{"formula": "SrMg4", "sg": "I4/m", "xc": "r2SCAN", "ΔE_f [eV/atom]": 0.01}
{"formula": "3C-AlN", "case": "Au incorporated on the Al sublattice, 1 in every 16 substituted", "xc": "PBEsol", "substitutional energy [eV]": 7.66}
{"formula": "orthorhombic MgSiN2", "sg": "Pna21", "xc": "HSE06", "calculated largest energy gap near the Fermi level [eV]": 5.553, "calculated energy separation between the highest filled and lowest empty states [eV]": 5.553, "expt.": "band gap 5.6 eV (wurtzite-type superstructure, orthorhombic, powder, X-ray absorption and emission spectroscopy)"}
{"formula": "CaHf3Pd12", "sg": "P4/mmm", "case": "Zr substituting for Hf (site 1 of 2), 1 in 6", "xc": "PET-OMat-S (machine-learned potential)", "substitutional energy [eV]": 0.21}
{"formula": "ordered Ga0.4Al0.6P0.6Sb0.4", "sg": "Imm2", "case": "(1 0 0) facet, slab thickness = 8.1 Å", "xc": "r2SCAN", "surface energy σ [J/m2]": 0.71}
{"formula": "Li2YO6I", "sg": "R-3", "case": "(11-20) facet, slab thickness = 10.3 Å", "xc": "PBEsol", "surface energy σ [J/m2]": 1.35}
{"formula": "Sc3Ir2Co", "sg": "P-3m1", "case": "(10-10) surface, 3.9 Å film", "xc": "PBEsol+DMFT", "largest screened d-shell local moment in the paramagnetic phase [μB]": 0.187, "maximum short-time (τ = 0) d-shell moment [μB]": 1.430, "effective mass enhancement": 1.115}
{"formula": "Sc3Ru2Co", "sg": "C2/m", "case": "Mo incorporated on the Ru sublattice, 1 in every 8 substituted", "xc": "MACE-MPA-0 (machine-learned potential)", "remark": "doubtful", "substitutional energy [eV]": 1.95}
{"formula": "Ba2Sr7", "case": "(10-11) film, about 10 Å thick ({811} on the underlying cubic axes), with Ca for the outermost Sr", "xc": "HISS", "calculated bandgap energy [eV]": 0.00}
{"formula": "NbSe2ICl", "sg": "P-1", "case": "S substituting for Cl, 1 in 6", "xc": "rVV10", "net magnetic moment of the simulation cell (spin only) [μB]": 1, "highest spin magnetic moment among all atomic sites [μB]": 0.425}
{"formula": "GeSi5", "sg": "Pmn21", "case": "Ga substituting for Ge, 1 in 4", "xc": "r2SCAN+rVV10", "substitutional energy [eV]": 0.64}
{"formula": "scheelite-type KRuO4", "xc": "r2SCAN", "N(E) within ~0.4 eV of E_F [states/eV per atom]": 0.406, "spin polarisation in the vicinity of the Fermi level [%]": 83.18, "highest spin magnetic moment among all atomic sites [μB]": 0.445, "expt.": "ordered moment 0.57 μB (for Ru, estimated from a single weak magnetic reflection, at 3.5 K, by neutron diffraction, on a powder)"}